Calculations on In<sub>3</sub>N<sub>2</sub>P [P3m1] with DFT-HSE06 yield a V/N of 18.4 Å³ per atom.
With HSE06+D3, we obtain for Al<sub>2</sub>SeSBr<sub>2</sub> [P-1] a V/N of 28.9 Å³ per atom.
Calculations on LaRh<sub>2</sub>Si<sub>2</sub>N [I4/mmm] with PET-OMAD-S (machine-learned potential) yield a V/N of 15.6 Å³ per atom.
Calculations on Cr<sub>2</sub>GaC [C2/m] with DFT-r2SCAN (remark: doubtful) yield a V/N of 11.8 Å³ per atom.
Calculations on C<sub>2</sub>F<sub>6</sub>S [P2<sub>1</sub>/m] (pressurized to 4 GPa) with PBEsol+D3(BJ) yield a V/N of 11.3 Å³ per atom.
With PET-MAD-S 1.6+D3(BJ) (machine-learned potential), we obtain for In3Ga2Al2Sb7 [I-4m2] a V/N of 31.1 Å³ per atom.
With r2SCAN+rVV10, we obtain for VFeO<sub>3</sub> [R3c] a V/N of 9.9 Å³ per atom.
Calculations on LiF (-1.6% (110) biaxial strain) with DFT (LDA) yield a V/N of 7.6 Å³ per atom. Experimentally, unstrained LiF (Fm-3m) has a volume of 8.17 Å³/atom (diffraction).
With DFT-PBEsol, we obtain for CaF2-type PtGa<sub>2</sub> (uniaxially strained by +2% along [001]) a V/N of 17.3 Å³ per atom. In experiments on unstrained PtGa2 (Fm-3m), the volume is 17.21 Å³/atom (diffraction).
With r2SCAN+D3(BJ)-ATM, we obtain for ordered YInSe<sub>0.5</sub>S<sub>2.5</sub> [Cm] a V/N of 26.0 Å³ per atom.
With DFT-r2SCAN, we obtain for ordered Ga<sub>0.25</sub>Al<sub>0.75</sub>N [P3m1] (pressurized to 10 GPa) a V/N of 10.2 Å³ per atom.
With HISS+SOC, we obtain for PdAu2Sn4 [R-3m] (+1% uniaxial strain along [0001]) a V/N of 22.6 Å³ per atom.
Calculations on Rb<sub>2</sub>BiOF<sub>5</sub> [I4mm] with DFT-r2SCAN yield a V/N of 19.8 Å³ per atom.
With DFT (LDA), we obtain for ordered Cd<sub>0.5</sub>Zn<sub>0.5</sub>S<sub>0.75</sub>Se<sub>0.25</sub> [Cmm2] (uniaxially strained by +1.2% along [010]) a V/N of 22.2 Å³ per atom.
Calculations on CdZn3SnO6 [R3m] with DFT-HSE06 yield a V/N of 12.6 Å³ per atom.
With rVV10, we obtain for Sb<sub>4</sub>Se<sub>3</sub> [Pnma] a V/N of 32.8 Å³ per atom.